Computed values

Q: What does HSEsol give for CdI2-type FeI2?
A: The volume is 32 A^3/atom.

Q: What does HSE06+D3 give for orthorhombic perovskite AlScO3?
A: The calculated band gap is 6.7 eV.

Task: estimate the PBE0 result for Pb2O3 (P21/c).
Answer: calculated band gap 2.8 eV

Experimentally, CsSCN (Pnma) has a Debye temperature of 132 K (from elastic constants, from room-temperature ultrasonic elastic constants).
Task: estimate the rev-vdW-DF2 result for CsSCN (Pnma).
Answer: compressional wave velocity vp 2.68 km/s, transverse sound velocity vt 1.33 km/s and Debye temperature 145 K